Rb$_2$NaIrF$_6$ (Fm$\bar{3}$m) / r²SCAN / formation energy from the elements -2.55 eV per atom
BiMgO$_2$Br (P2$_1$/m) / vdW-DF3-opt2 / formation energy from the elements -1.81 eV per atom
B8 MnO / r2SCAN+U / formation energy from the elements -1.86 eV per atom; vs observed: MnO (cubic, Fm-3m): formation enthalpy -385 kJ/mol (298 K)
Fe$_3$Ni (Fm$\bar{3}$m) / PBE / formation energy from the elements 0.03 eV per atom
UZrO$_5$ (C2/c) / r2SCAN+rVV10 / formation energy from the elements -3.45 eV per atom
Lu$_2$AsH$_3$ (P$\bar{3}$m1) / r²SCAN / formation energy from the elements -0.97 eV per atom
FeCr$_3$S$_6$ (R3) / r²SCAN / formation energy from the elements -0.90 eV per atom
spinel CaCr$_2$O$_4$ / PBE / formation energy from the elements -2.25 eV per atom; vs observed: CaCr2O4 (phase not stated): formation enthalpy -1830 kJ/mol (298 K)
CuZn$_2$AlSe$_4$ (P$\bar{4}$2c) / r2SCAN+rVV10 / formation energy from the elements -0.78 eV per atom
Ag$_2$TiSe$_3$ (Cmc2$_1$) / r2SCAN+rVV10 / formation energy from the elements -0.61 eV per atom
CsAgTe (Cmcm) / r²SCAN / formation energy from the elements -0.73 eV per atom
Li3CrH4O (Cm) / r²SCAN / formation energy from the elements -0.78 eV per atom
SrB2C2 (P4/mbm) / r²SCAN / formation energy from the elements -0.36 eV per atom
YSeF (Pnma) / r²SCAN / formation energy from the elements -3.22 eV per atom
Cs$_2$SrICl$_3$ (Pnma) / r2SCAN+rVV10 / formation energy from the elements -2.41 eV per atom
PbBi$_2$Se$_4$ (R$\bar{3}$m) / r²SCAN / formation energy from the elements -0.50 eV per atom
K$_2$Pb$_2$Ge$_2$O$_7$ (P$\bar{3}$) / r²SCAN / formation energy from the elements -1.76 eV per atom
NaCrO(SO$_4$) (C2/c) / r²SCAN / formation energy from the elements -1.85 eV per atom
Bi2Cu7S7 (Cm) / r²SCAN / formation energy from the elements -0.26 eV per atom
Cs$_2$MgSiO$_4$ (F$\bar{4}$3m) / PBE / formation energy from the elements -2.38 eV per atom
Ca$_2$MnSnO$_6$ (P2$_1$/c) / r2SCAN+U / formation energy from the elements -2.55 eV per atom
RbLa$_3$O$_4$Br$_2$ (P4/mmm) / r²SCAN / formation energy from the elements -3.22 eV per atom
KFePdF$_6$ (P4$_2$/mmc) / r2SCAN+U / formation energy from the elements -2.34 eV per atom
monoclinic NaN$_3$ / r2SCAN+rVV10 / formation energy from the elements -0.17 eV per atom; vs observed: NaN3 (R-3m): formation enthalpy 0.0562 eV/atom (298.15 K)
CaThF$_6$ (Fm$\bar{3}$m) / PBE0 / formation energy from the elements -4.21 eV per atom
Sr$_2$CoTiO$_6$ (Fm$\bar{3}$m) / r2SCAN+U / formation energy from the elements -2.66 eV per atom
Na$_2$TlBi (Fm$\bar{3}$m) / PBE / formation energy from the elements -0.30 eV per atom
Sr$_5$Si$_3$ (I4/mcm) / PBE / formation energy from the elements -0.40 eV per atom; vs observed: formation enthalpy -350 kJ/mol (powder, 298 K, Knudsen effusion mass spectrometry and weight loss)
BI$_3$ (P6$_3$/m) / HSE06+D3 / formation energy from the elements -0.04 eV per atom; vs observed: formation enthalpy -37 kJ/mol
Ca$_2$FeAlPO$_3$ (P4/nmm) / r²SCAN / formation energy from the elements -2.52 eV per atom
MnCo$_2$B (I$\bar{4}$) / r²SCAN / formation energy from the elements -0.15 eV per atom
Ba2LaRuO6 (C2/m) / PBE / formation energy from the elements -2.38 eV per atom